compound, space group, case, measured, functional, V/N [Å^3/atom]
tetragonal CaNi2As2, #129, (001) in-plane biaxial strain of -1.5%, -, PET-OMAD-S (machine-learned potential), 15.8
orthorhombic ordered Ta3W0.5Mo0.5, #47, -, -, MACE-MPA-0 (machine-learned potential), 17.7
anorpiment (arsenic(III) sulfide), -, pressure: 0.5 GPa, As2S3 (P-1) at ambient pressure: volume 24.42 Å³/atom (diffraction), rev-vdW-DF2, 23.6
triclinic Cu2InAlS2Se2, #1, -, -, DFT-PBEsol, 21.0
YAlO2S, P4mm, -1.2% biaxial strain in the (001) plane, -, DFT-HSE06, 14.3
hexagonal WAu5, #189, -, -, PET-OMat-S (machine-learned potential), 17.4
La4ZnAg2In, R-3m, -, -, PET-MAD-S 1.6 (machine-learned potential), 27.9
orthorhombic CoNiAl2, #51, -, -, PET-OMat-S (machine-learned potential), 11.8
rhombohedral Ag3TeO3F3, #146, -, -, r2SCAN+rVV10, 13.7
hexagonal TaCu5, #189, +2% uniaxial strain parallel to [0001], -, DFT-r2SCAN, 12.8
ZrNbMo2Cr4C4, I4mm, -, -, DFT-r2SCAN, 11.5
brownmillerite barium indate, -, -, volume 16.97 Å³/atom (diffraction), SevenNet-0+D3(BJ) (machine-learned potential), 17.4
cubic PtBiS, #198, -, -, DFT-PBEsol, 20.7
SrCu, I4/mmm, -, -, MS-B86bl, 33.6
tetragonal Cs2SnCl2At2, #139, pressure: 0.5 GPa, -, DFT-PBEsol, 40.9
cubic TiS2, Fd-3m, -, TiS2 (C2/m): volume 39.12 Å³/atom (diffraction), LDA+U, 18.6
MgBiF6, R-3m, at 8 GPa, -, OFR2, 11.7
LaCaPO, R-3m, -, -, MACE-MPA-0 (machine-learned potential), 22.6
trigonal Ca3Mg2Au2P4, #164, -, -, DFT-PBEsol, 20.7
rhombohedral FeCo3Ni3, #160, -, -, EAM (force field), 11.1
Au2Pb3, P63/mmc, -0.5% biaxial strain in the (0001) plane, -, DFT-r2SCAN, 27.0
PtTe, P63/mmc, -, volume 19.93 Å³/atom (diffraction), AM05, 21.3
cubic Hf3NbRh12, #229, -, -, PET-MAD-S 1.6 (machine-learned potential), 14.9
ZrNbF6, Fm-3m, -, -, DFT-PBEsol, 17.6